Calculated properties

| crystal | symmetry | system | functional | remark | result | measured |
|---|---|---|---|---|---|---|
| W2ZnO6 | Pmn21 | - | r2SCAN+U | - | bulk modulus K 159 GPa | - |
| Ni2CoFe | P4/mmm | - | DFT (r2SCAN) | - | ρ_calc 8.87 g/cc; formation energy with respect to competing phases 23 meV per atom; cohesion energy 4.78 eV/atom; D(EF) 0.59 per eV per atom | - |
| InAuO2F2 | P2/m | - | optB86b-vdW | - | mean atomic volume 15 Å3/atom | - |
| calcite-type indium borate | - | - | r2SCAN+rVV10 | - | net spin moment 0.0 Bohr magnetons per atom | - |
| LaLuB2O6 | P-1 | - | DFT (r2SCAN) | - | ρ_calc 6.00 g/cc; formation energy with respect to competing phases 33 meV per atom; cohesion energy 7.07 eV/atom | - |
| W10Ba13O39 | R-3m | (0001) facet | RPBE | on the first side of (0001), next to Ba and O | Ea(H2(g) dissociative adsorption, RPBE) 2.47 eV; H2 dissociation TS energy (RPBE) 2.47 eV | - |
| VCu3Te2S2 | Cmm2 | - | hybrid DFT (HSE06) | - | calculated bandgap 1.2 eV | - |
| Re3Ir11Al16 | Cmmm | (100) surface, slab: large | DFT (r2SCAN) | - | ΔE_ads(CO) at the r²SCAN level -0.92 eV | - |
| SnTe5 | P2/m | - | r2SCAN+rVV10 | - | G 13 GPa; E-modulus 34 GPa | - |
| CuVO4 | Imma | (001) surface | r2SCAN+U+rVV10 | - | ionization potential (IP) 8.0 eV | - |
| V2MnSe3 | P63/mcm | - | DFT (r2SCAN) | - | net spin moment 0.0 Bohr magnetons per atom | - |
| Lu7ZrNiCuGe6 | P-1 | - | DFT (r2SCAN) | - | G 57 GPa; E-modulus 143 GPa | - |
| V2MgPbO8 | C2/m | - | r2SCAN+U | - | mean atomic volume 13 Å3/atom | - |
| germanium disulfide | I-42d | - | DFT (r2SCAN) | - | mean atomic volume 24 Å3/atom | volume = 22.88 Å³/atom (diffraction) |
| Sc10GeN9 | P4mm | no spin | DFT (r2SCAN) | - | mean atomic volume 13 Å3/atom | - |
| LuScCu4 | F-43m | (100) surface | the study of adsorption in BEEF-vdW (on RPBE's structures) | - | BEEF-vdW ensemble uncertainty in the C adsorption energy 0.29 eV | - |
| Cd2Cu3Ge | P4132 | - | revTPSS | - | mean atomic volume 15 Å3/atom | - |
| GaCo3Ge2 | P6/mmm | - | DFT (r2SCAN) | - | net spin moment 0.0 Bohr magnetons per atom | - |
| CsCl-type nickel monosilicide | - | - | DFT (r2SCAN) | - | mean atomic volume 11 Å3/atom | NiSi (Pnma): volume = 12.10 Å³/atom (diffraction) |
| Li2CdSnS4 | Pmn21 | (010) surface | DFT (r2SCAN) | - | γ_surf 0.2 J/m^2 | - |
| Th2NiN3 | Immm | (015) facet | r2SCAN+rVV10 | - | γ_surf 1.6 J/m^2 | - |
| Al3Co9Ti4 | I4/mmm | - | DFT (r2SCAN) | - | mean atomic volume 12 Å3/atom | - |
| Al4Zn7Cd3Se15 | P1 | - | hybrid DFT (HSE06) | - | calculated bandgap 2.6 eV | - |
| zinc oxide | Cmmm | - | DFT (r2SCAN) | - | ρ_calc 6.01 g/cc; formation energy with respect to competing phases 84 meV per atom; cohesion energy 3.68 eV/atom | ZnO (P63mc): cohesive energy = 174 kcal/mol (four-coordinate structure); ZnO (wurtzite, P63mc): density = 5.675 g/cm³ (298 K, X-ray) |